{"formula": "PtSnSe4", "case": "atomically thin sheet", "xc": "GGA-PBEsol", "valence band maximum below the vacuum level [eV]": 5.45}
{"formula": "copper indium sulfide", "sg": "R3m, rhombohedral", "case": "(11-20) face, 5.8 Å film", "xc": "r²SCAN", "γ_surf [J m-2]": 0.45}
{"formula": "rock-salt scandium monosulfide", "case": "Ni replacing Sc (NiSc), 1 in 16", "xc": "PBEsol+DMFT", "max. long-lived d moment (PM state) [μ_B]": 0.022, "maximum equal-time d-shell moment [μ_B]": 0.930}
{"formula": "La8As3Se5", "sg": "R-3m, rhombohedral", "case": "I replacing Se (ISe) (site 1 of 3), 1 in 10", "xc": "GGA-PBEsol", "energy of substitution [eV]": 1.64}
{"formula": "SnCdK2S4", "sg": "C2, monoclinic", "xc": "GGA-PBEsol", "lowest q = 0 optical phonon frequency ν_opt (minus sign if imaginary) [cm-1]": 57.11}
{"formula": "OsScGe", "sg": "P-62m, hexagonal", "xc": "r²SCAN", "a [Å]": 6.968, "c-axis lattice parameter [Å]": 3.437, "experimental value": "a = 6.928 Å"}
{"formula": "BeHgGeSe4", "sg": "I-4", "case": "Al substituting for Ge, 1 in 5", "xc": "MS-B86bl", "theoretical largest Eg near the Fermi energy [eV]": 1.177, "theoretical HOMO-LUMO energy gap ΔEHL [eV]": 0.000}
{"formula": "IrPt8", "sg": "I4/mmm", "xc": "PET-MAD-S 1.6 (machine-learned potential)", "cell volume per atom [Å^3/atom]": 15.2}